DFT results

Task: estimate the PBE result for Zr2N2O (space group I4/mmm).
Answer: average volume per atom 18 Å³/atom

Q: What does MACE-MPA-0 (machine-learned potential) give for PbCaZr2O6 (space group P4/mmm)?
A: The average volume per atom is 15 Å³/atom.

Task: estimate the PBEsol result for SnZr2SiO8 (space group Cmm2).
Answer: average volume per atom 11 Å³/atom

Task: estimate the PBE result for YVO2Se2 (space group P-4m2).
Answer: average volume per atom 20 Å³/atom

Q: What does PBEsol give for YGa2AlN4 (space group P3m1)?
A: The average volume per atom is 13 Å³/atom.

Q: What does PET-OMat-S+D3(BJ) (machine-learned potential) give for BiSbTe3 (space group Cm) (Cm order with 41% unlike pairs)?
A: The average volume per atom is 33 Å³/atom.

Task: estimate the PBE+D3(BJ) result for Sr2CuO2Br2 (space group I4/mmm) (+0.75% uniaxial deformation along [001]).
Answer: average volume per atom 19 Å³/atom
As measured, unstrained Sr2CuO2Br2 (I4/mmm) has a volume of 19.50 Å³/atom (diffraction).

Task: estimate the PBE result for SnSeO5 (space group Pnma).
Answer: average volume per atom 17 Å³/atom

Task: estimate the PET-MAD-S 1.6 (machine-learned potential) result for Cd3Zn2S3Se2 (space group Cm) (+1.5% uniaxial strain along [001]).
Answer: average volume per atom 24 Å³/atom

Task: estimate the PET-MAD-S 1.6 (machine-learned potential) result for In (space group R-3m).
Answer: average volume per atom 26 Å³/atom
Experiment gives In (I4/mmm) a volume of 25.49 Å³/atom (diffraction).

Q: What does EAM (force field) give for Fe2Co2PtNi (space group P4mm)?
A: The average volume per atom is 11 Å³/atom.

Q: What does PBEsol give for bcc Au?
A: The average volume per atom is 17 Å³/atom.
Experiment gives Au (Fm-3m) a volume of 16.96 Å³/atom (diffraction).